DFT results

Within r²SCAN, a (107) slab of Cu6AgAu6 intermetallic (I4/mmm, No. 139) is found to have a surface energy per unit area of 1.23 J m⁻². Within HSE06+D3, RaSnSeS2 (Pnma, No. 62) is found to have a ΔEf of -1.29 eV per atom. Within r2SCAN+rVV10, TlNbO2Cl2 (Amm2, No. 38) is found to have a ΔEf of -2.06 eV per atom. Within the bands' velocities (r2SCAN, with PBEsol's spin-orbit correction), RhIr2Sn3 intermetallic (Pmc21, No. 26) (spin-orbit: if heavy) is found to have a plasma energy ħω_p calculated with r2SCAN, including any SOC shift of 5.26 eV. Mn5FeAs4 (manganese iron arsenide) (C2/m, No. 12) (double counting: fixed, bands: r2scan, kelvin: 600, wavelength: 5000) was studied in r2SCAN+DMFT at 600 K with no U on the anions and a fixed double counting, paramagnetic, from the conductivity under 0.5 eV, where its DMFT plasma frequency from the optical conductivity below 0.5 eV equals 3.21 eV. Within r2SCAN+rVV10, In3W2Se7 (indium tungsten selenide) (P-6, No. 174) is found to have a ΔEf of -0.61 eV per atom. K3V5O14 (potassium vanadium oxide) (P-1, No. 2) (temperature: 300) was studied in r2SCAN+rVV10, where its largest principal value of the r2SCAN BTE lattice thermal conductivity tensor at 300 K equals 0.85 W/m-K, its Tr(κL)/3 of the isotopically pure material at 300 K (BTE, r2SCAN functional) equals 0.72 W/m-K, its relative weight of four-phonon processes in the scattering of heat-conducting phonons at 300 K (r2SCAN Boltzmann transport) equals 10.5 %, its phonon mean free path at 50% cumulative lattice thermal conductivity at 300 K (BTE, r2SCAN) equals 10.4 nm, its lattice thermal conductivity κa at 300 K from r2SCAN BTE calculations equals 0.80 W/m-K and its component of the lattice thermal conductivity tensor along b at 300 K (DFT-r2SCAN, BTE) equals 0.77 W/m-K. Within r²SCAN, YIn4GaN6 (yttrium indium gallium nitride) (Pmc21, No. 26) is found to have a V/N of 15.2 Å^3/atom. the Ga3OCl5 (001) surface (P-1, No. 2) was studied in r²SCAN, where its surface energy per unit area equals 0.04 J m⁻². Within r2SCAN+rVV10, NaLiMnTe2 (sodium lithium manganese telluride) (P3m1, No. 156) is found to have a maximum atomic magnetic moment μ_max of 4.34 μ_B, a volume magnetization μ0M of 0.00 T and a FM stabilisation energy against the most favourable competing order of -55 meV per magnetic atom. Pb5Cu2Se6 (lead copper selenide) (R-3m, No. 166) was studied in HSEsol, where its ΔEf equals -0.50 eV per atom. rutile GeO2 (P42/mnm) was studied in r2SCAN, quasi-harmonic to first order, where its mean linear thermal expansion coefficient at 300 K from r2SCAN equals 5.3 ×10⁻⁶ K⁻¹, its average linear thermal expansion coefficient from 300 to 1000 K calculated with r2SCAN equals 7.0 ×10⁻⁶ K⁻¹, its r2SCAN-calculated mean Grüneisen constant at 300 K equals 1.24 and its (∂P/∂T)_V at 300 K (r2SCAN) equals 3.72 MPa/K. Experimentally, GeO2 (P42/mnm) has a linear thermal expansion coefficient of 4.51 10⁻⁶/K (tetragonal, 300 K, directional average) and a Grüneisen parameter of 1.166 (rutile, 293 K, thermal, from Hill average bulk modulus, ultrasonic pulse). the SiS2 (001) surface (P42/nmc, No. 137) was studied in r2SCAN+rVV10, where its ionization potential equals 5.88 eV. Y3Ge7 (yttrium germanide) (C2/m, No. 12) was studied in r²SCAN, where its computed bandgap equals 0.00 eV. Within r²SCAN, a (10-11) slab of BaMg4SnSb2 (barium magnesium tin antimonide) (R-3m, No. 166) is found to have a surface energy per unit area of 0.62 J m⁻². Within HSE, MgBeMn2Ga4Mo3O16 (P3m1, No. 156) is found to have a maximum atomic magnetic moment μ_max of 4.15 μ_B, a volume magnetization μ0M of 0.00 T and a FM stabilisation energy against the most favourable competing order of -9 meV per magnetic atom. CsRb2VTe4 (cesium rubidium vanadium telluride) (Pnma, No. 62) was studied in r2SCAN+rVV10, where its V/N equals 41.0 Å^3/atom. Within GGA-PBEsol, Sc4MgTiOs4 (P4/m) is found to have a net spin moment of 0.00 Bohr magnetons per atom. gupeiite (Fe3Si) was studied in r²SCAN, where its rigidity modulus equals 49 GPa and its E-modulus equals 136 GPa. As measured, it has a shear modulus of 88 GPa (experimental value quoted from Rausch and Kayser) and a Young's modulus of 200 GPa (polycrystal, 293 K, flexural resonance). Within r²SCAN, BeB2O4 (I-42d) (temperature: 300) is found to have a largest principal value of the r2SCAN BTE lattice thermal conductivity tensor at 300 K of 144.32 W/m-K, a Tr(κL)/3 of the isotopically pure material at 300 K (BTE, r2SCAN functional) of 149.29 W/m-K, a relative weight of four-phonon processes in the scattering of heat-conducting phonons at 300 K (r2SCAN Boltzmann transport) of 1.5 %, a phonon mean free path at 50% cumulative lattice thermal conductivity at 300 K (BTE, r2SCAN) of 144.1 nm, a lattice thermal conductivity κa at 300 K from r2SCAN BTE calculations of 144.32 W/m-K and a component of the lattice thermal conductivity tensor along b at 300 K (DFT-r2SCAN, BTE) of 144.32 W/m-K. Within r2SCAN+rVV10, Pr2O2Se (P-3m1, No. 164) is found to have a rigidity modulus of 57 GPa and an E-modulus of 144 GPa. Cs2CrO4 (cesium chromium oxide) (Pnma, No. 62) (temperature: 300) was studied in Boltzmann equation in PET-MAD, on a structure that the potential relaxed and DFT didn't, where its average fractional linewidth Γ/ω at T = 300 K from the phonon BTE with an ML potential equals 13.40 %. Tb2GeSiH2 (Amm2, No. 38) was studied in phonons alone in r2SCAN, at 300 K, where its electron MFP at 300 K from r²SCAN equals 14.7 nm. ZrNbCuSi2As2 (P4/nmm, No. 129) (spin-orbit: if heavy) was studied in r²SCAN, where its minimum over directions of the phonon-limited resistivity ρ at 300 K (r2SCAN, with SOC correction if any) equals 38.75 μΩ-cm, its resistivity anisotropy ρ_max/ρ_min (r2SCAN, with any spin-orbit correction) equals 3.96, its r2SCAN Ziman electron-phonon resistivity at 77 K, SOC-corrected where applicable equals 5.61 μΩ-cm, its phonon-limited TCR at 300 K (r2SCAN, including any SOC correction) equals 0.393 % per K, its Drude relaxation time at 300 K equals 13.3 fs and its r2SCAN plasma frequency equals 2.67 eV. ScAs (P-6m2) was studied in Boltzmann transport in two models of scattering (r2SCAN's bands fitted to HSE06's, with spin-orbit coupling), where its two-signed thermoelectric power at T = 600 K equals 60 μV/K. LaCuTe2 (lanthanum copper telluride) (I-42d, No. 122) was studied in r²SCAN, where its density equals 6.66 g/cm³, its E_compound − E_competing phases equals 214 meV per atom, its cohesive energy Ec equals 4.10 eV per atom and its DOS at the Fermi level equals 0.13 per eV per atom. In4Sn intermetallic (R-3m, No. 166) was studied in r2SCAN+rVV10, where its ΔEf equals 0.04 eV per atom. Within r²SCAN, CsCl-type NiBe is found to have an RMS Fermi velocity vF,rms of 4.86 10⁵ m/s, an a-axis plasma energy ħω_p of 6.54 eV, a plasma energy along the b direction of 6.54 eV and a plasma frequency for light polarized along c of 6.54 eV. The (111) surface of TiTaRe2 (Fm-3m) was studied in r²SCAN, where its surface energy per unit area equals 3.59 J m⁻². Within r²SCAN, a (110) slab of K3WN3 (potassium tungsten nitride) (Cmcm, No. 63) is found to have a surface energy per unit area of 0.68 J m⁻². Ba2VN3 (barium vanadium nitride) (Cmce, No. 64) was studied in G₀W₀@r2SCAN (with r2SCAN's spin-orbit coupling added), where its computed spin-orbit-corrected G0W0 minimum direct gap equals 2.57 eV and its smallest vertical gap minus band gap by single-shot GW including spin-orbit effects equals 0.00 eV. Within HSE, Sn3Ge5Si2O20 (Cmm2) is found to have a computed minimum vertical gap between the valence and conduction bands of 3.62 eV.